Calculated properties

Within MS2, tetragonal Na$_{2}$Ti$_{2}$Sb$_{2}$O (I4/mmm) is found to have a lattice parameter along the a axis of 4.142 Å and a lattice constant c of 16.569 Å. In the lab, Na2Ti2Sb2O (I4/mmm) shows a = 4.153, c = 16.56 Å (diffraction).

Within r2SCAN+D4, Ba2GdNbO6 (I4/m) is found to have a net spin moment of 0.7 Bohr magnetons per atom.

Within PET-OMAD, Reuss's bound at 300 K, on a structure that the potential relaxed and DFT didn't, YAG (yttrium aluminum garnet) (Ia$\bar{3}$d) is found to have a B$_{0}$ of 170 GPa. In the lab, Y3Al5O12 (Ia-3d) shows a bulk modulus of 185 GPa (garnet, single crystal).

trigonal Bi$_{4}$GeTe$_{7}$ (P$\bar{3}$m1) was studied in r2SCAN+rVV10, where its average volume per atom equals 34 Å^3/atom.